compound  space group  method  result  measured
Pt2Ga3  P-3m1  SevenNet-0 (machine-learned potential)  mean atomic volume 17.0 Å3/atom  volume = 15.95 Å³/atom (diffraction)
LaGe2TaO6  P4/mmm  SevenNet-l3i5 (machine-learned potential)  lowest zone-centre optic mode frequency (negative when imaginary) -242.4 cm⁻¹  -